{"formula": "Y3InO6", "sg": "Ia-3", "xc": "r2SCAN+rVV10", "incompressibility [GPa]": 154}
{"formula": "MgNi2Sn", "sg": "Fm-3m", "xc": "DFT-r2SCAN", "incompressibility [GPa]": 129}
{"formula": "Nd4GeS3", "sg": "I4/mmm", "xc": "r2SCAN+rVV10", "incompressibility [GPa]": 85}
{"formula": "YWB4", "sg": "Pbam", "xc": "DFT-r2SCAN", "incompressibility [GPa]": 229}
{"formula": "Fe8O9", "sg": "P-1", "xc": "r2SCAN+U", "incompressibility [GPa]": 157}
{"formula": "Pr2CuGa3", "sg": "P3m1", "xc": "DFT-r2SCAN", "incompressibility [GPa]": 68}
{"formula": "AgCu16Hg8Si7Te24S8", "sg": "Cm", "xc": "r2SCAN+rVV10", "incompressibility [GPa]": 58}
{"formula": "Ca3Te2Se", "sg": "P-3m1", "xc": "r2SCAN+rVV10", "incompressibility [GPa]": 45}
{"formula": "ZrBi2", "sg": "Pnnm", "xc": "DFT-r2SCAN", "incompressibility [GPa]": 74}
{"formula": "Sr3In8Sn3", "sg": "Immm", "xc": "r2SCAN+rVV10", "incompressibility [GPa]": 44}
{"formula": "Zr48CoSi15", "sg": "P1", "xc": "DFT-r2SCAN", "incompressibility [GPa]": 115}
{"formula": "RaGe7N10", "sg": "Pc", "xc": "DFT-r2SCAN", "incompressibility [GPa]": 133}
{"formula": "monoclinic Cr3Te4", "xc": "DFT-r2SCAN", "incompressibility [GPa]": 53, "experiment": "bulk modulus 43 GPa (powder, synchrotron XRD in diamond anvil cell to 30 GPa)"}
{"formula": "Lu4AlN3", "sg": "P63/mmc", "xc": "r2SCAN+rVV10", "incompressibility [GPa]": 137}
{"formula": "Ti3InO", "sg": "Pm-3m", "xc": "DFT-r2SCAN", "incompressibility [GPa]": 138}
{"formula": "MnNiAs", "sg": "F-43m", "xc": "DFT-r2SCAN", "incompressibility [GPa]": 128}